Cr1 Ga2 Mg1 Rh4 [P4/mmm, no. 123] by DFT (r2SCAN) => average volume per atom 13.7 Å3/atom
Au1 Cu1 Ga1 [Ama2, no. 40] by DFT (r2SCAN) => average volume per atom 14.8 Å3/atom
Mo4 O24 P5 [Cc, no. 9] by r2SCAN+U => average volume per atom 14.4 Å3/atom
Ca3 Mn2 O9 W1 [P21/c, no. 14] by r2SCAN+U => average volume per atom 11.4 Å3/atom
Ba1 Ga2 Rh3 [P6/mmm, no. 191] by DFT (r2SCAN) => average volume per atom 18.3 Å3/atom
Pd3 Y1 [I4/mmm, no. 139] by DFT (r2SCAN) => average volume per atom 17.3 Å3/atom; vs experimental value: Pd3 Y1 (Pm-3m): volume 16.83 Å³/atom (diffraction)
Ca2 N2 Sn1 [Cmce, no. 64] by DFT (r2SCAN) => average volume per atom 17.1 Å3/atom
In2 Mg8 Rh1 [Immm, no. 71] by DFT (r2SCAN) => average volume per atom 21.1 Å3/atom
Br8 Mn2 Rb1 Tl1 [P-3, no. 147] by r2SCAN+U+rVV10 => average volume per atom 31.9 Å3/atom
Sc4Ta2Ga3N3 [C2/c] by DFT (r2SCAN) => average volume per atom 14.9 Å3/atom
Na4Cr3VO8 [R-3m] by r2SCAN+U => average volume per atom 10.2 Å3/atom
Al5 Ir1 Ti1 [P4/mmm, no. 123] by DFT (r2SCAN) => average volume per atom 16.2 Å3/atom